Computed values

crystal	space group	system	method	remark	result	experiment
Hf₃VC₄	Pm3̄m, #221	-	vdW-DF-cx	-	calculated band-gap energy 0.00 eV	-
MnCo₂Pb₃	Cmmm, #65	-	r2SCAN meta-GGA	-	lowest zone-center optical phonon frequency (negative if imaginary) 47.99 1/cm	-
antiperovskite lithium oxide bromide	-	-	DFT (PBEsol)	-	volume 12.2 Å^3/atom	volume 13.35 Å³/atom (diffraction)
TiAs₂O₆F₂	P3̄m1, #164	-	r2SCAN+D3(BJ)	doubtful	electron effective mass 1.03 m₀	-
Cu₃In₂FeS₆	C2, #5	-	DFT-LDA	not the ground state	DOS near EF (about ±0.4 eV) 0.397 states/eV per atom; spin polarisation in the vicinity of the Fermi level -11.03 %; maximum local spin moment 3.011 μ_B	-
B₇AlN₄P₄	P3m1, #156	-	DFT-LDA	-	DOS near EF (about ±0.4 eV) 0.026 states/eV per atom	-
In₄N₂PBi	P3m1, #156	-	HSE06 hybrid DFT	-	E_f 0.18 eV per atom	-
AgCuZnSiSe₄	I4̄, #82	-0.5% isotropic strain within the (100) plane	HSE06 hybrid DFT	-	calculated band-gap energy 1.44 eV	-